NaMn2HO2 in No. 36; r²SCAN; volume per atom: 13.2 Å3/atom
rocksalt SrTe in No. 225; DD-r2SCANH with spin-orbit coupling; calculated band gap Eg: 2.80 eV; vs measured: smallest direct gap 3.6 eV (optical spectroscopy)
KBiSCl2 in No. 11; r²SCAN; ΔEf: -1.33 eV/atom
KSr2GdTe4 in I4/mmm, transition: Néel; r2SCAN+rVV10 fit to orders; Weiss temperature θ from a fit to spin-configuration energies: -21 K; magnon bandwidth from energy mapping: 2 meV; magnon velocity from energy mapping: 1.1 km/s
K2MoO3S in No. 12; HSE06; calculated smallest direct band-gap energy Eg,dir: 4.04 eV
LuNiO3 in No. 146; r2SCAN+U; crystallographic density Dx: 8.87 g cm⁻³; formation energy with respect to competing phases: 70 meV per atom
NaOH in No. 109; r2SCAN+rVV10; shear elastic modulus: 21 GPa; Young modulus: 55 GPa
Eu2Pd4PtAu in No. 123; r2SCAN+U, with Eu²⁺ and U = 5 eV; lowest-lying empty 4f level position calculated with r2SCAN + Hubbard U: 9.3 eV; energy position of the topmost occupied 4f state from r²SCAN+U: -0.4 eV